First-principles data

Q: What does r²SCAN give for a (111) slab of A15 V3Si?
A: The surface energy per unit area is 2.60 J/m^2.

Q: What does r²SCAN+U give for CaV4O10 (P-1)?
A: The rigidity modulus is 43 GPa and the elastic modulus is 113 GPa.

Task: estimate the HSE result for Co10Ge3O16 (R-3m).
Answer: net magnetization 0.00 μB/atom

Task: estimate the HSE result for NaGdS2 (R-3m).
Answer: calculated direct band gap 3.24 eV and calculated electronic band gap E_g with SOC included 3.20 eV
As measured, NaGdS2 (R-3m) has an optical gap of 3.76 eV (at room temperature, from photoluminescence excitation spectra, on an Eu-doped single crystal) and a band gap of 3.76 eV (doped, band edge in photoluminescence excitation).

Task: estimate the HSE result for Ag2CdGeTe4 (I-4).
Answer: calculated band gap 0.84 eV

Q: What does r²SCAN give for a (110) slab of Tb2Ni2Sn (P4/mbm) (spin-paired calculation)?
A: The surface energy per unit area is 1.33 J/m^2.

Task: estimate the HSE result for Ba3Lu4O9 (R3).
Answer: calculated band gap 4.99 eV
In the lab, it shows a band gap of 5.64 eV (powder, diffuse reflectance).

Task: estimate the r²SCAN+U result for a (021) slab of Nd8Cr7RuO24 (P-1).
Answer: surface energy per unit area 1.59 J/m^2

Task: estimate the r²SCAN result for a (221) slab of Sc3Ge2 (P4/mbm).
Answer: workfunction 3.72 eV

Task: estimate the r²SCAN result for YIn7N8 (Cm).
Answer: bulk modulus B_0 136 GPa

Q: What does DD-RSH-CAM with spin-orbit coupling give for K3As2Te4 (P21/c)?
A: The calculated band gap is 2.21 eV.

Q: What does r²SCAN+rVV10 give for Cs3Bi7Se12 (Cm)?
A: The E_f is -0.72 eV/atom.